Computed values

When ordered Sr1.5Ca1.5Pb5 (space group C2, monoclinic) is calculated with r²SCAN, the mean distance from the Pb site to its first shell of neighbours is 3.463 Å. When Mg2LaSbO6 (space group R3, rhombohedral) is calculated with SevenNet-0 (machine-learned potential), the shear modulus (Hill average) is 56.31 GPa, the Young's modulus (Hill average) is 145.7 GPa, the elastic constant C11 is 211.8 GPa, the elastic constant C12 is 95.01 GPa, the elastic constant C13 is 69.23 GPa and the elastic constant C33 is 178.2 GPa. When V2WSi6 (space group C222, orthorhombic) (+1% uniaxial strain along [001]) is calculated with GGA-PBEsol, the volume is 13 Å³ per atom. We ran GGA-PBEsol on LaBiAl2O6 (space group P4/mmm, tetragonal) and found that its volume is 11 Å³ per atom. We ran r²SCAN on Sr2CdO2I2 (space group C2/m) and found that its shear modulus (Hill average) is 14.86 GPa, its Young's modulus (Hill average) is 38.96 GPa, its Poisson's ratio (Hill average) is 0.311, its longitudinal speed of sound in a polycrystal is 3.232 km/s and its transverse speed of sound in a polycrystal is 1.693 km/s. We ran MACE-MPA-0 (machine-learned potential) on ordered Zn0.75Mg0.25S (space group Cmmm, orthorhombic) and found that its formation energy is -0.7 eV per atom. When Co3AuNi4 (space group Cm) is calculated with EAM (force field), the volume is 12 Å³ per atom. We ran SevenNet-l3i5 (machine-learned potential) on VS (space group Pnma, orthorhombic) and found that its volume is 14 Å³ per atom. When it is measured, the volume is 14.11 Å³/atom (diffraction). When ordered Ba0.5Sr0.5HgSb (space group P-3m1, trigonal) (at 2 GPa) is calculated with PET-OMAD-S (machine-learned potential), the volume is 29 Å³ per atom. We ran HSE06+D3 on C8H4N2 (space group P21/c, monoclinic) and found that its volume is 11 Å³ per atom. When it is measured, the volume is 11.77 Å³/atom (293 K, diffraction). When CuInSe2 (space group R-3m) is calculated with GGA-PBEsol, the density is 7.114 g/cm³, the mean distance to the nearest neighbour is 2.650 Å, the lattice constant a is 3.824 Å, the lattice constant c is 18.60 Å and the mean distance from the Cu site to its 6 nearest neighbours is 2.599 Å. In the lab, CuInSe2 (chalcopyrite, I-42d) shows a density of 5.77 g/cm³. When Na2HgSnSSe3 (space group Cm) is calculated with r²SCAN, the elastic Debye temperature is 129.4 K.